iron niobium oxide FeNbO4 [C2/m]; r²SCAN+rVV10; cell volume per atom: 12.7 A^3/atom [measured: volume 12.11 Å³/atom (diffraction)]
intermetallic Mg2TiPt3 [P4/mmm]; DFT (r2SCAN); cell volume per atom: 15.5 A^3/atom
lead bismuth gold oxide PbBiAuO2 [Cmcm]; r²SCAN+rVV10; cell volume per atom: 19.1 A^3/atom
cubic antiperovskite Ca3NP; r²SCAN+rVV10; cell volume per atom: 20.6 A^3/atom [measured: volume 21.16 Å³/atom (diffraction)]
intermetallic ZrIrGa2 [Cmcm]; DFT (r2SCAN); cell volume per atom: 16.6 A^3/atom
yttrium zirconium chloride YZrCl7 [R3]; r²SCAN+D4; cell volume per atom: 29.6 A^3/atom
strontium indium sulfide SrIn2S4 [Fddd]; DFT (r2SCAN); cell volume per atom: 26.3 A^3/atom [measured: volume 25.66 Å³/atom (diffraction)]
silver nickel fluoride AgNiF3 [Pnma]; r²SCAN+U; cell volume per atom: 12.2 A^3/atom
K2PtI6 [Fm-3m]; r²SCAN+rVV10; cell volume per atom: 38.0 A^3/atom [measured: K2PtI6 (P4/mnc): volume 37.90 Å³/atom (diffraction)]
LaP3O9·3H2O [P-6]; r²SCAN+rVV10; cell volume per atom: 10.6 A^3/atom [measured: volume 10.91 Å³/atom (298 K, diffraction)]
Th7Ni3 [P63mc]; DFT (r2SCAN); cell volume per atom: 25.9 A^3/atom [measured: volume 26.23 Å³/atom (diffraction)]
titanium tungsten boride TiWB2 [Pmc2_1]; DFT (r2SCAN); cell volume per atom: 10.2 A^3/atom
O7P2V [P1]; r²SCAN+U; cell volume per atom: 10.7 A^3/atom [measured: O7P2V (P21): volume 12.38 Å³/atom (diffraction)]
Mo3S3Br [R-3]; DFT (r2SCAN); cell volume per atom: 19.9 A^3/atom [measured: volume 19.46 Å³/atom (diffraction)]
calcium lanthanum iron oxide CaLaFe2O6 [P-1]; DFT (r2SCAN); cell volume per atom: 11.5 A^3/atom [measured: volume 12.11 Å³/atom (diffraction)]
Ti7Mo2Al5 [R-3m]; DFT (PBE); cell volume per atom: 16.1 A^3/atom